Simulation summary

crystal & symmetry & case & functional & remark & result & experimental value \\
\hline
zinc indium scandium oxide (Zn$_2$InSc$_3$O$_8$) & R$\bar{3}$m & - & MACE-MPA-0 (machine-learned potential) & - & lowest zone-center optical phonon frequency (negative if imaginary) 90.42 cm-1 & - \\
Al3SbAs2 & I-4m2 & - & PBE+D3(BJ) & - & transverse elastic wave velocity in the polycrystal 3.012 km s⁻¹; Debye temperature (elastic) 342.3 K & - \\
K5Sr2Bi3 & I4/mmm & - & GGA-PBE & - & crystallographic density D$_x$ 3.686 g/cm3; mean NN distance 3.629 Å; lattice parameter along the a axis 5.844 Å; c 26.33 Å; average distance from the Bi site to its first coordination shell 3.728 Å & - \\
ordered AlP$_{0.375}$As$_{0.625}$ & Pm & - & LDA & - & hole conductivity effective mass (directional harmonic mean) 0.279 m_0 & - \\
WMoS$_2$Se$_2$ & P3m1 & ε$_{biax}$ = +2% in the (0001) plane & r²SCAN+rVV10 & without LO-TO splitting & highest optical phonon frequency at Γ 433 cm-1 & - \\
ordered Sn$_{0.125}$Si$_{0.875}$C & P3m1 & - & GFN1-xTB (tight binding) & - & CBM effective mass 0.74 m_0 & - \\
cadmium zirconium oxide (CdZrO$_3$) & R3c & - & vdW-DF2 & - & lowest zone-center optical phonon frequency (negative if imaginary) 71.75 cm-1 & - \\
ordered Mg$_{0.75}$Hg$_{0.25}$ & Pm$\bar{3}$m & - & r²SCAN & - & density of states within about 0.2 eV of the Fermi energy 0.343 states/eV per atom & - \\
NdFe6Si6 & P6/mmm & - & GGA-PBE & - & heat of formation -0.41 eV per atom & - \\
TiNbCN & R3m & - & GGA-PBE & - & heat of formation -1.11 eV per atom & - \\
tin bismuth tantalum oxide (Sn$_2$BiTaO$_6$) & R$\bar{3}$ & - & r²SCAN & - & crystallographic density D$_x$ 8.148 g/cm3; mean NN distance 2.103 Å; lattice parameter along the a axis 6.224 Å; c 13.18 Å; mean Sn-site bond distance (CN = 6) 2.448 Å & - \\
yttrium scandium indium nitride (YSc$_2$In$_3$N$_6$) & C2/m & +1.6% strain along [010], no Poisson relaxation & PET-OMAD-S (machine-learned potential) & - & ΔE vs. the undeformed cell 3.017 meV per atom; uniaxial tensile stress (negative in compression) 4.609 GPa & - \\
MoVS$_2$Te$_2$ & P3m1 & - & PBE+D3(BJ) & - & heat of formation -0.61 eV per atom & - \\
sodium strontium tin sulfide (Na$_2$SrSnS$_4$) & I$\bar{4}$2m & - & HSE06@PBE & - & calculated electronic band gap 3.45 eV & Na2SrSnS4 (R3c): band gap 3.12 eV (powder, optical absorption edge) \\
Hg$_2$ZnSTe$_2$ & P3m1 & keeping the Cd$_2$ZnSTe$_2$ lattice & MACE-MPA-0+D3(BJ) (machine-learned potential) & - & isotropic shear modulus μ (Hill approximation) 7.93 GPa; polycrystalline Young's modulus (Hill) 22.38 GPa; elastic stiffness coefficient c$_{11}$ 52.61 GPa; elastic stiffness coefficient c$_{12}$ 40.26 GPa; elastic stiffness coefficient c$_{13}$ 29.44 GPa; elastic stiffness coefficient c$_{33}$ 79.09 GPa & - \\
cesium rubidium bismuth fluoride (CsRbBi$_2$F$_8$) & P2/m & ε$_{biax}$ = +1% in the (010) plane & GGA-PBEsol & doubtful & hole conductivity effective mass (directional harmonic mean) 2.130 m_0 & - \\
ordered W$_{0.5}$Mo$_{0.5}$Te$_2$ & P$\bar{6}$m2 & - & rev-vdW-DF2 & - & CBM effective mass 0.47 m_0 & - \\
MnFe$_2$Pd$_4$Ni$_5$ intermetallic & Pmm2 & ε$_{biax}$ = +1.2% in the (100) plane & MACE-MPA-0 (machine-learned potential) & - & V/N 13.1 A^3/atom & - \\
FeNiGe$_2$O$_6$ & C2/c & - & PBE+U & - & maximum site-projected spin moment 3.750 Bohr magnetons & - \\
MnPS3 & C2/m & - & LDA & - & calculated electronic band gap 0.85 eV & optical gap 2.94 eV (with localised transitions between d levels at lower energies, at 5 K) \\
hafnium titanium tungsten nitride (HfTiWN$_3$) & P3m1 & - & PET-OMAD-S (machine-learned potential) & - & isotropic shear modulus μ (Hill approximation) 96.53 GPa; polycrystalline Young's modulus (Hill) 260.6 GPa; elastic stiffness coefficient c$_{11}$ 391.4 GPa; elastic stiffness coefficient c$_{12}$ 189.5 GPa; elastic stiffness coefficient c$_{13}$ 271.4 GPa; elastic stiffness coefficient c$_{33}$ 366.1 GPa & - \\
AlBSb$_2$ & - & two-dimensional (2D) nanosheet & GGA-PBEsol & - & conduction band minimum below the vacuum level 4.19 eV & - \\
AlBAs2 & I212121 & -3% uniaxial strain along [001], other dimensions held & r²SCAN & - & CBM effective mass 0.35 m_0 & - \\
yttrium iridium silicide (YIr$_2$Si$_2$) & I4/mmm & at a pressure of 9 GPa & GGA-PBE & - & lowest zone-center optical phonon frequency (negative if imaginary) 113.8 cm-1 & - \\
strontium zirconium tin oxide (Sr$_2$ZrSnO$_6$) & I4/m & ε$_{biax}$ = +1.5% in the (001) plane & rSCAN & - & calculated smallest valence-to-conduction band gap at the same k-point 4.581 eV & - \\
hafnium nitride (Hf$_2$N) & P4$_2$/mnm & ε$_{biax}$ = +2% in the (001) plane & PET-OMat-S (machine-learned potential) & - & ΔE vs. the undeformed cell 13.33 meV per atom; mean in-plane stress (negative in compression) 6.721 GPa & - \\
L12 AuPd$_3$ & Pm$\bar{3}$m & - & EAM (force field) & - & V/N 15.3 A^3/atom & - \\
tantalum silicide (TaSi) & P6$_3$/mmc & at a pressure of 4.5 GPa & LDA & - & V/N 19.4 A^3/atom & - \\
ordered Sn$_{0.5}$Ge$_{0.5}$O$_2$ & Cmmm & ε$_{biax}$ = +1% in the (001) plane & PBEsol+D3(BJ) & - & ΔE vs. the undeformed cell 2.130 meV per atom; mean in-plane stress (negative in compression) 2.994 GPa & - \\
Hf$_3$BC$_2$ & I4/mmm & at a pressure of 16 GPa & GGA-PBEsol & - & density of states within about 0.2 eV of the Fermi energy 0.254 states/eV per atom & - \\
LiMgPt4 & P-6 & - & MACE-MPA-0 (machine-learned potential) & - & V/N 15.2 A^3/atom & - \\
Ga2TeSe & R3m & +1% biaxial strain in the (0001) plane & PBE+D3(BJ) & - & lowest zone-center optical phonon frequency (negative if imaginary) 49.49 cm-1 & - \\